Computed values

BrCaCl in Pbca by r²SCAN+rVV10 → calculated minimum direct energy gap 5.26 eV
B2F8LiNa in Pmma by r2SCAN meta-GGA → calculated minimum direct energy gap 9.10 eV
Br3CsPd in C2/m by HSE06 hybrid DFT → calculated minimum direct energy gap 2.57 eV
AsISe in P3m1 by HSE06 hybrid DFT → calculated minimum direct energy gap 1.75 eV
O8ScV2Y in I-4m2 by HSE06 hybrid DFT → calculated minimum direct energy gap 4.31 eV
KInWO4 in C2/m by HSE06 hybrid DFT → calculated minimum direct energy gap 3.74 eV, calculated band gap with SOC 3.58 eV
CuNbO3 in R3c by HSE06 hybrid DFT → calculated minimum direct energy gap 1.84 eV [lab value: CuNbO3 (C2/m): smallest direct gap 2.09 eV (powder, diffuse reflectance)]
BiLiTe2 in Fdd2 by HSE06 hybrid DFT → calculated minimum direct energy gap 1.11 eV